Simulation summary

the RPA on formation and cohesion (on PBEsol's orbitals) run on Zr-Ti-Cu compound ZrTiCu (I4mm) (remark: from hcp Zr and hcp Ti) finished: compound formation energy from RPA total energies = -0.12 eV atom⁻¹
r2SCAN+U run on cesium manganese bromide (Cs2Mn3Br8) (P-3m1) (remark: the magnetic order is undecided) finished: maximum on-site magnetic moment = 4.54 μB, saturation magnetization = 0.11 T, magnetic energy difference ΔE = E_other − EFM (lowest-energy other order) = -19 meV per magnetic atom
GGA-PBE run on V3MoSiB4 (Pmmn) finished: mass density = 6.06 g/cm³, decomposition energy (negative if stable) = 69 meV/atom, cohesive energy of the solid = 6.46 eV atom⁻¹, density of states at the Fermi energy = 0.32 per eV per atom
r2SCAN+rVV10 run on UNbO4(OH)2 (Pc) finished: heat of formation = -2.55 eV atom⁻¹
r²SCAN run on KPdSe (P63/mmc) finished: volume per atom = 25.8 Å³/atom
r2SCAN+rVV10 run on ZrIBr (P21/m), gap: HSE06, wavelength: 589, thickness: 500 finished: calculated EP at the smallest direct gap = 0.03 eV
r²SCAN run on LaRh6As4 (P-6m2) finished: calculated band-gap energy = 0.00 eV
HSE run on tetragonal zircon BiVO4 (I41/amd) finished: calculated band-gap energy = 3.67 eV
r2SCAN+rVV10 run on barium iron selenide (BaFe2Se3) (Amm2) finished: volume per atom = 24.7 Å³/atom [experiment: BaFe2Se3 (Pnma): volume = 24.50 Å³/atom (5 K, diffraction)]
r2SCAN+rVV10 run on PON (Pca21) finished: volume per atom = 11.6 Å³/atom
r²SCAN run on DyAgSb2 (P4/nmm) finished: heat of formation = -0.70 eV atom⁻¹
HSE run on Cs-Au compound CsAu (Fm-3m) finished: calculated band-gap energy = 2.50 eV [experiment: CsAu (CsCl type, Pm-3m): optical gap = 2.6 eV (298 K)]